First-principles data

Task: estimate the r2SCAN result for uranium dodecaboride [Fm-3m].
Answer: lattice parameter a 7.440 angstrom, ρ 5.932 g/cm3, ⟨dNN⟩ 1.772 angstrom and smallest interatomic separation 1.689 angstrom
Experiment gives UB12 (Fm-3m) a = 7.473 Å and a density of 5.65 g/cm³ (D2f, directly measured).

Task: estimate the r2SCAN result for IrAsTe [P21/c].
Answer: lattice parameter a 6.434 angstrom, b-axis lattice constant 6.203 angstrom, lattice parameter c 6.415 angstrom, ρ 10.57 g/cm3, ⟨dNN⟩ 2.526 angstrom and lattice parameter β (conventional cell) 104.4 deg
In the lab, IrAsTe (pyrite-type derivative) shows a density of 11.19 g/cm³ (298 K, X-ray density).

Q: What does r2SCAN+D3(BJ) give for the point defect P_S (site 5 of 6) in tin niobium vanadium sulfide (SnNbVS6) [P3m1] (P doping level: 4.17%) (remark: doubtful: the cells may differ in a second way, such as a distortion that only some of them made, so their differences needn't come from the stated change)?
A: The lattice parameter a is 3.471 angstrom, the lattice parameter c is 17.30 angstrom and the change in average atomic volume is 0.530 %.

Task: estimate the r2SCAN result for CaCrF5 [C2/c].
Answer: lattice parameter a 8.961 angstrom, b-axis lattice constant 6.455 angstrom and lattice parameter c 7.526 angstrom
As measured, it has a = 9.005, b = 6.472, c = 7.533 Å (crystal structure refinement, on the paper's own axes).